Calculated properties

Within PBE+D3, ScAu₂ [I4/mmm, No. 139] is found to have an average volume per atom of 17.9 Å³ per atom.
Within LAK, Ni2NbAl [Fm-3m] is found to have a unit-cell edge length a of 6.018 Å. Experiment gives it a = 5.97 Å.
Tb₄GaSbS₉ [Aea2, No. 41] was studied in DFT (LDA) (remark: 4f levels left out), where its theoretical minimum vertical gap between the valence and conduction bands equals 2.08 eV. Measurements on it find a band gap of 2.44 eV (orthorhombic).
Nb [Im-3m] was studied in optB88-vdW, where its average volume per atom equals 18.1 Å³ per atom. As measured, it has a volume of 18.07 Å³/atom (diffraction).
Within AM05, 1T-vanadium(IV) selenide [P3̄m1, No. 164] (remark: it relaxed far from the starting structure; the same as without the splitting, since it is a metal in AM05) is found to have a highest phonon frequency as q → 0 including the nonanalytic term of 371 cm^-1.
Within RPBE, lithium fluoride is found to have an electronic part of the relative permittivity (εel) of 2.01. Experiment gives it an electronic permittivity of 1.92 (rocksalt, long-wavelength electronic).
Within r²SCAN+D4, hcp elemental gadolinium is found to have a Gd spin moment of 7.58 μ_B. As measured, Gd (P63/mmc) has an ordered moment of 6.44 μB (single crystal, for Gd, local 4f moment by spin density integration, below saturation at unstated measurement temperature, excludes conduction electron polarization, polarized neutron diffraction).
CsYCdSe₃ [Cmcm, No. 63] was studied in rev-vdW-DF2, where its average volume per atom equals 31.1 Å³ per atom. In experiments on it, the volume is 30.91 Å³/atom (153 K, diffraction).
Within DFT (PBEsol), iseite (Mn₂Mo₃O₈) is found to have a unit-cell edge length a of 5.757 Å and a c of 10.078 Å. When it is measured, a = 5.795 Å (Zn2Mo3O8 type, hexagonal).
elemental lead [Fm3̄m, No. 225] was studied in vdW-DF-cx, where its rigidity modulus μ of the isotropic aggregate equals 13.1 GPa, its Young's modulus (isotropic average) equals 35.9 GPa, its isotropic Poisson's ratio equals 0.374, its single-crystal elastic constant C11 equals 55.9 GPa, its single-crystal elastic constant C12 equals 43.2 GPa and its single-crystal elastic constant C13 equals 43.2 GPa. Experiment gives it a shear modulus of 5.5 GPa (fcc), a Young's modulus of 15.8 GPa, a Poisson's ratio of 0.43 (approximate), a C11 of 50 GPa (298 K, rounded, listed as longitudinal stiffness) and a C12 of 42.31 GPa (fcc, single crystal, 296 K, adiabatic).
LuNi [Pnma, No. 62] was studied in MS2, where its ΔHf equals -0.40 eV atom⁻¹. As measured, it has a formation enthalpy of -94.59 kJ/mol (powder, high-temperature direct synthesis calorimetry).
Within r²SCAN+D3, antifluorite rubidium(I) oxide is found to have a theoretical minimum vertical gap between the valence and conduction bands of 2.59 eV.
Within vdW-DF-cx, Cd2SiO4 [Fddd] is found to have a single-crystal elastic constant C33 of 273 GPa, a single-crystal elastic constant C44 of 21.0 GPa and a single-crystal elastic constant C66 of 39.4 GPa.
dithallium tritelluride [Cc, No. 9] was studied in optB88-vdW, where its average volume per atom equals 36.0 Å³ per atom. As measured, it has a volume of 32.91 Å³/atom (diffraction).
Within vdW-DF3-opt2, cobalt monoboride [Pnma, No. 62] is found to have a Co spin moment of 0.00 μ_B.
Within DFT (PBEsol), BaMn₂P₂ [I4/mmm, No. 139] is found to have an average volume per atom of 17.7 Å³ per atom. Experimentally, it has a volume of 21.29 Å³/atom (diffraction).
sodium indate [R3̄m, No. 166] was studied in revTPSS, where its average volume per atom equals 12.6 Å³ per atom.
β-dibarium titanate was studied in r²SCAN0, where its theoretical minimum vertical gap between the valence and conduction bands equals 7.00 eV.
Within BEEF-vdW, rock-salt cobaltous oxide is found to have a ΔHf of -0.64 eV atom⁻¹. As measured, CoO (Fm-3m) has a formation enthalpy of -239.3 kJ/mol (cubic, 298 K).
Within revTPSS, cuprous azide [I4₁/a, No. 88] is found to have an average volume per atom of 12.5 Å³ per atom.
Heusler Mn2VAl [Fm-3m] was studied in optB88-vdW, where its magnetic moment equals 0.50 μ_B/atom. Experimentally, it has a saturation moment per atom of 0.4575 μB (polycrystal, 5 K, SQUID VSM magnetisation).
Within r²SCAN with independent particles and r²SCAN's gap, at long wavelengths, plumbous fluoride [Fm3̄m, No. 225] (geometry: r2SCAN) is found to have an index of refraction of 1.86 and a birefringence of 0.000. Measurements on PbF2 (Fm-3m) find a refractive index of 1.7649 (cubic, single crystal, at 600 nm).
Within revPBE, layered perovskite neodymium dititanate is found to have an ε(0) of 42.8. In the lab, it shows a static permittivity of 36 (ceramic, microwave frequency).
Within r²SCAN+D4, barium nickel tantalate [P3̄m1, No. 164] is found to have a unit-cell edge length a of 5.746 Å and a c of 7.070 Å. Experiment gives it a = 5.755, c = 7.075 Å (1:2 ordered hexagonal perovskite).